compound  space group  case  method  remark  result  experimental value
triclinic C22H15F2O6P  P1, triclinic  -  PBEsol+D3(BJ)  doubtful  conduction-band effective mass 6.96 m_0  -
orthorhombic Fe5BiSe4  Immm, orthorhombic  -  hybrid DFT (HSE06)  not the ground state  magnetic moment 1.90 Bohr magnetons per atom  -
orthorhombic BaCaZnS3  Cmcm, orthorhombic  -  hybrid DFT (HSE06)  -  calculated direct gap E_g,dir 3.323 eV  -
orthorhombic ordered Cd0.5Zn0.5Se0.25Te0.75  Amm2, orthorhombic  -  DFT (r2SCAN)  -  cell volume per atom 30.2 A^3/atom  -
cubic Cs2PdH6  Fm-3m, cubic  on the lattice of Rb2PdH6  DFT-PBEsol  -  bulk modulus 25 GPa  -
MgBeMn2Te4  Cm  +4.5% uniaxial strain along [010], other dimensions held  GW (G0W0 from r2SCAN)  -  calculated band-gap energy 3.32 eV  -
cubic AgTlVF6  F-43m, cubic  -3% biaxial strain in the (111) plane  DFT (r2SCAN)  -  lattice constant a 8.488 Å; crystallographic density D_x 5.206 g/cm3; ⟨d_NN⟩ 2.033 Å; min. V–1NN distance 1.847 Å; first-shell V bond distance (max.) 1.862 Å; strain perpendicular to the (111) plane 5.004 %  -
In3PAs2  Imm2  +1.6% biaxial strain in the (001) plane  LDA (VWN)  -  calculated band-gap energy 0.00 eV  unstrained In3PAs2 (alloy, F-43m): band gap = 0.7 eV (0 K, transmission edge and photoluminescence)
tetragonal NaLiRaSnSe4  I-4, tetragonal  -1.6% biaxial strain in the (001) plane  hybrid DFT (HSE06)  -  strain perpendicular to the (001) plane 1.809 %  -
rhombohedral NiGaPb2O6  R3, rhombohedral  -  TM  -  magnetic moment 0.21 Bohr magnetons per atom  -
monoclinic PbTiAs2O8  C2/m, monoclinic  +3% biaxial strain in the (010) plane  hybrid DFT (HSE06)  -  first-shell O bond distance (max.) 1.885 Å; strain perpendicular to the (010) plane -1.459 %  -
orthorhombic Ag5Ge  Amm2, orthorhombic  -  PET-MAD-S 1.6 (machine-learned potential)  without LO-TO splitting  highest-frequency Γ mode without LO–TO splitting 163 1/cm  -
Hf3PbO  Cmcm  -3% biaxial strain in the (010) plane  DFT (r2SCAN)  -  cell volume per atom 17.6 A^3/atom  -
ilmenite-type ZnTiO3  -  +1% uniaxial strain along [0001], other dimensions held  hybrid DFT (HSE06)  -  calculated direct gap E_g,dir 4.843 eV; direction-averaged hole mass m_h (harmonic mean) 1.352 m_0; strain energy per atom 0.607 meV per atom; tension-positive uniaxial stress 2.662 GPa  unstrained ZnTiO3 (R-3): band gap = 3.1 eV
cubic MnRh2Ga  Fm-3m, cubic  -  DFT (r2SCAN)  -  electronic DOS in a window of about ±0.2 eV centered on the Fermi energy 0.592 states/eV per atom; Fermi-surface average of v_F 3.246 10⁵ m/s; spin polarization near the Fermi level 61.73 %; G_VRH 92.96 GPa; E_VRH 240.5 GPa; C11 283.7 GPa  -
orthorhombic C14H9I  Pnma, orthorhombic  at 6 GPa  DD-RSH-CAM  -  calculated direct gap E_g,dir 3.554 eV  -
rhombohedral CdH12TeO9  R3, rhombohedral  on the lattice of MgH12TeO9  DD-RSH-CAM  -  calculated direct gap E_g,dir 7.455 eV  -
rhombohedral NaZn4As3  R-3m, rhombohedral  +0.8% uniaxial strain along [11-20]  DFT-PBEsol  -  electronic DOS in a window of about ±0.2 eV centered on the Fermi energy 0.059 states/eV per atom; strain energy per atom 0.256 meV per atom; tension-positive uniaxial stress 0.641 GPa  -
cubic LiMgPdPb  F-43m, cubic  -  DFT (LDA)  doubtful: it includes the strain energy of another functional's geometry  E_form -0.47 eV/atom  -
orthorhombic Ag2CrSe2F  Pmmn, orthorhombic  spins ferromagnetic  DFT-PBEsol  -  cell volume per atom 17.6 A^3/atom  -
Fe2Mn3Pt  P-3m1  -  revTPSS  -  electronic DOS in a window of about ±0.2 eV centered on the Fermi energy 0.698 states/eV per atom; spin polarization near the Fermi level 78.68 %; largest local spin magnetic moment μ_spin 2.847 Bohr magnetons  -
BaYPd4  F-43m  -  DFT (LDA)  -  electronic DOS in a window of about ±0.2 eV centered on the Fermi energy 0.648 states/eV per atom  -
PdSiSe3  C2/m  -  r2SCAN+rVV10  -  min. Si–1NN distance 2.283 Å; first-shell Si bond distance (max.) 2.305 Å  -
Ba4SrO5  I4/m  -  BLYP  -  direction-averaged hole mass m_h (harmonic mean) 1.004 m_0  -